First-principles data

When BaTiO3 (P4mm) at ambient pressure is measured, the longitudinal speed of sound is 5470 m/s (298 K, poled ceramic, along poling axis, constant D (piezoelectrically stiffened)) and the transverse speed of sound is 3.16 km/s (ceramic, poled, 90° cut to poling axis). Calculations on cubic barium metatitanate (at 4 GPa) with DFT (PBEsol) yield a longitudinal wave speed cL in a polycrystal of 7.587 km/s, a transverse sound velocity vt of the polycrystalline aggregate of 4.434 km/s and a Debye temperature from elastic constants of 635.0 K.
With DFT (PBEsol), we obtain for KScHf2O6 (potassium scandium hafnium oxide) (P4/mmm, #123) (remark: doubtful) a hole effective mass (harmonic mean over directions) of 1.179 m_e.
Calculations on wurtzite cadmium(II) selenide (P6_3mc, #186) ((0001) plane strained biaxially by +0.8%) with PET-MAD-S 1.6 (machine-learned potential) yield a lowest optical-branch frequency at the BZ center (negative for an imaginary mode) of 38.17 cm-1.
Calculations on ZrO2 (P42/nmc) with AM05 yield a me* of 0.76 m_e.
With DFT (PBE), we obtain for a sheet of AlGa5Se6 (remark: without LO-TO splitting) a top zone-centre optical mode of 380 cm-1.
With PET-MAD-S 1.6 (machine-learned potential), we obtain for LuAgNb4O12 (lutetium silver niobium oxide) (P-1, #2) an atomic volume of 17.3 A^3/atom.
With SevenNet-l3i5 (machine-learned potential), we obtain for ordered Mg0.125Zn0.875Te (Pm, #6) a lowest optical-branch frequency at the BZ center (negative for an imaginary mode) of 31.77 cm-1.
With PET-MAD-S 1.6 (machine-learned potential), we obtain for L10 ZnNi a lowest optical-branch frequency at the BZ center (negative for an imaginary mode) of 227.4 cm-1.
Calculations on ZrMn6Al3As3 (zirconium manganese aluminum arsenide) (P-6m2, #187) (+4.5% biaxial strain parallel to (0001), zero out-of-plane strain) with DFT (PBE) yield a net spin moment of 0.98 Bohr magnetons per atom.
With DFT (PBEsol), we obtain for TiGeSi4N8 (Pm, #6) an atomic volume of 11.3 A^3/atom.
With WC, we obtain for normal spinel magnesium gallium oxide a theoretical electronic band gap of 3.24 eV.
Measurements on InAs (F-43m) find a volume of 27.79 Å³/atom (diffraction). Calculations on 2H-indium monoarsenide with PBE+D3 yield an atomic volume of 28.7 A^3/atom.
With DFT (PBEsol), we obtain for SnGeSi4 (Imm2) (+1.5% biaxial strain in the (001) plane, other dimensions held) (remark: doubtful: the gap is so narrow that the bands may be inverted) a hole effective mass (harmonic mean over directions) of 0.142 m_e.
Calculations on β-mercury(I) molybdate (P2_1/c, #14) (+1.6% uniaxial strain parallel to [001]) with DFT-LDA (remark: doubtful) yield a me* of 1.00 m_e.
With DFT (PBEsol), we obtain for Zn2CaS2Se (Imm2, #44) a G_VRH of 10.62 GPa, an aggregate Young's modulus Y (VRH) of 29.87 GPa, a Poisson's ratio νH in the Hill approximation of 0.406, a longitudinal wave speed cL in a polycrystal of 4.236 km/s and a transverse sound velocity vt of the polycrystalline aggregate of 1.685 km/s.
With DFT-LDA, we obtain for TiCo6Ge6 (titanium cobalt germanide) (P6/mmm, #191) an average DOS within approximately ±0.4 eV of the Fermi level of 0.764 states/eV per atom.
In experiments on unstrained CuSn (P63/mmc), the volume is 19.33 Å³/atom (diffraction). Calculations on NiAs-type CuSn (-4.5% uniaxial strain parallel to [0001]) with DFT (PBE) yield an atomic volume of 18.9 A^3/atom.
With hybrid DFT (HSE06), we obtain for SnSi2O6 (C2, #5) a theoretical electronic band gap of 5.22 eV.
Calculations on ScAl2N3 (scandium aluminum nitride) (P3m1, #156) with DFT-LDA (remark: without LO-TO splitting) yield a top zone-centre optical mode of 779 cm-1.
Calculations on Ga3Al3P5As (Pmm2) (+1% uniaxial strain along [100]) with LAK (remark: doubtful) yield a me* of 0.31 m_e.
With rev-vdW-DF2, we obtain for SnCdS2 (tin cadmium sulfide) (P-6m2, #187) a hole effective mass (harmonic mean over directions) of 0.868 m_e.
Calculations on Na2AgBi3S6 (sodium silver bismuth sulfide) (C2/m, #12) ((001) plane strained biaxially by +1%) with DFT (PBE) yield an atomic volume of 24.0 A^3/atom.
In experiments on unstrained SiC (3C (zinc blende), F-43m), the highest zone-centre phonon is 797.5 cm⁻¹ (292 K, FTIR reflectance). With non-SCC DFTB (tight binding), we obtain for 3C-carborundum (F-43m, #216) (-1.5% uniaxial strain parallel to [001]) (remark: without LO-TO splitting) a top zone-centre optical mode of 785 cm-1.
With revTPSS, we obtain for Sn2Si3C4Ge (R3m, #160) (at 4.5 GPa) a theoretical electronic band gap of 0.00 eV.